DFT results

DFT-PBEsol run on Fe2 Ni1 Pt1 [#47], -0.8% biaxial strain in the (010) plane finished: mean density of states in a window of roughly ±0.2 eV centred on E_F = 0.636 states/eV per atom, Fermi-surface average of v_F = 3.993 10⁵ m/s, spin polarisation of the electronic states near the Fermi level = -37.29 %, maximum local spin moment = 2.657 μ_B, strain energy E_s = 1.633 meV per atom, mean in-plane normal stress in the tension-positive convention = -2.781 GPa
DFT-PBE run on O6 Pb2 Sc1 Ta1 [#25], +2% uniaxial strain along [001] finished: effective mass of electrons = 0.35 m0
vdW-DF-C09 run on Fe1 Ga4 La2 Ni1 [#38], +2.4% biaxial strain in the (001) plane finished: net magnetic moment μ = 0.27 μB/atom
WC run on Cl2 Fe1 [#12], +1% uniaxial strain along [010] (remark: not the ground state) finished: net magnetic moment μ = 0.00 μB/atom [experiment: unstrained Cl2 Fe1 (R-3m): saturation moment per atom = 1.467 μB (single crystal, in a saturating field, 4.2 K, saturation magnetisation above the metamagnetic transition)]
DFT-PBE run on As1 Ga1 In1 P1 [#156], +2% biaxial strain in the (0001) plane finished: strain energy E_s = 7.580 meV per atom, mean in-plane normal stress in the tension-positive convention = 2.401 GPa
DFT (LDA) run on Mo1 N2 V1 [#164] finished: mean atomic volume = 9.0 Å³ per atom
SevenNet-0 (machine-learned potential) run on Bi2 Ni1 O6 Sn1 [#146] finished: compression modulus = 85 GPa
DFT-PBEsol run on Al5 Ga1 Sb6 [#156] finished: calculated minimum direct energy gap = 0.551 eV
DFT-r2SCAN run on Ca1 Mo1 O6 Sr2 [#225] finished: density ρ = 4.791 g/cm^3, mean nearest-neighbour (NN) spacing = 2.144 angstrom, unit cell dimension a = 8.265 angstrom, ⟨d⟩ from the Sr site to its 12 NNs = 2.926 angstrom
GW (G0W0@PBEsol) run on Br1 Cs1 F6 [#148] finished: calculated bandgap = 7.08 eV
DFT-PBEsol run on Ge1 O3 Ti1 [#221] finished: effective mass of electrons = 0.27 m0
GW (G0W0@PBE) run on cubic Na3SbSe4, +2% biaxial strain in the (001) plane finished: calculated minimum direct energy gap = 2.106 eV
PBE+D4 run on Ga1 Lu1 O3 [#8] (remark: doubtful) finished: directional harmonic mean hole mass ⟨1/m_h*⟩⁻¹ = 6.686 m0
rev-vdW-DF2 run on Ge1 O8 Ti3 [#65] finished: directional harmonic mean hole mass ⟨1/m_h*⟩⁻¹ = 2.064 m0
DFT-PBEsol run on LiF [Fm-3m] (remark: doubtful) finished: directional harmonic mean hole mass ⟨1/m_h*⟩⁻¹ = 2.277 m0
EAM (force field) run on Co1 Fe2 Pt5 [#123] finished: min. optical phonon freq. at Γ (imag. as negative) = 65.24 cm-1